Calculated properties

Y₃In₂Ga₃O₁₂ garnet
functional: r²SCANh
theoretical band gap: 4.43 eV
experimental value: Y3In2Ga3O12 (Ia-3d): band gap 4.96 eV (powder, Cr3+-doped phosphor host)

Ho₂SCl₂ (R3̄m)
functional: vdW-DF3-opt2
remark: 4f levels left out
theoretical band gap: 0.00 eV

RaY₂F₈ (C2/m)
functional: DD-RSH-CAM with spin-orbit coupling
theoretical band gap: 12.84 eV

γ-BaAlF5 (P21)
functional: r²SCAN+rVV10
theoretical band gap: 8.52 eV

Na₂ZrSe₃ (C2/m)
functional: QSGW
theoretical band gap: 2.95 eV

Sr₄OF₆ (P4₂/nmc)
functional: HSE06
theoretical band gap: 5.47 eV

Cu₂GaTe₃ (Cc)
functional: HSE06
theoretical band gap: 0.00 eV

Ba₂ScSbO₆ (Fm3̄m)
functional: HSE06
theoretical band gap: 5.35 eV
experimental value: band gap 4.2 eV (powder, diffuse reflectance)

NaSbS2 (C2/c)
functional: HSE06+D3
theoretical band gap: 1.10 eV
experimental value: band gap 1.73 eV (monoclinic, powder, 300 K, UV-Vis diffuse reflectance)

BaTaF₇ (Pa3̄)
functional: r²SCAN0
theoretical band gap: 9.45 eV

MgTeO₄ (P2₁/c)
functional: r²SCAN+rVV10
theoretical band gap: 2.21 eV

Sc₆VO₁₂ (R3̄)
functional: HSE06
theoretical band gap: 0.00 eV

AgZn₂GaS₄ (I4̄2m)
functional: HSEsol
theoretical band gap: 2.66 eV

NaMgBO₃ (C2/c)
functional: r²SCAN
theoretical band gap: 4.60 eV

BaMn2As2 (P-3m1)
functional: HSE06
theoretical band gap: 0.82 eV
experimental value: BaMn2As2 (I4/mmm): band gap 0.86 eV (single crystal, infrared transmission)

BaSiP₂ (C2/c)
functional: HSE06
theoretical band gap: 1.43 eV

double perovskite Ba₂LuTaO₆
functional: HSE06
theoretical band gap: 5.07 eV

Sr₄Ti₅Si₄O₂₂ (C2/m)
functional: G0W0 with spin-orbit coupling
theoretical band gap: 4.50 eV

CaCd₃O₄ (Cmmm)
functional: r²SCAN
theoretical band gap: 0.75 eV

Tb₃Dy₂Te₆ (C2/m)
functional: r²SCAN+rVV10
remark: 4f levels left out
theoretical band gap: 0.00 eV

V₃MoO₆ (R3)
functional: r²SCANh
theoretical band gap: 1.15 eV

InPS₄ (I4̄)
functional: HSEsol
theoretical band gap: 3.50 eV
experimental value: band gap 3.44 eV

K₅NbO₅ (Pbcm)
functional: HSE06
theoretical band gap: 2.85 eV

cubic InP (F4̄3m)
functional: B3LYP
theoretical band gap: 1.28 eV
experimental value: band gap 1.3 eV (sphalerite)

Gd₃YV₄O₁₆ (C222)
functional: HSE06
theoretical band gap: 4.50 eV

NaCrP₂S₆ (P2₁/c)
functional: HSE06
theoretical band gap: 2.86 eV

Ti₂FeSi₂ (C2/m)
functional: r²SCAN
theoretical band gap: 0.00 eV

Sr₂La₂Cr₃SbO₁₂ (C2/m)
functional: HSE06
theoretical band gap: 3.72 eV

NaGd₂Te₃ (Immm)
functional: HSE06
theoretical band gap: 0.00 eV

Tl₃In₅Se₈ (P422)
functional: HSE06
theoretical band gap: 0.85 eV

BaMg₂Sb₂O₈ (R3̄)
functional: DD-r²SCANH with spin-orbit coupling
theoretical band gap: 5.50 eV

alpha-GaF₃
functional: HSE06
theoretical band gap: 7.75 eV
experimental value: band gap 9.8 eV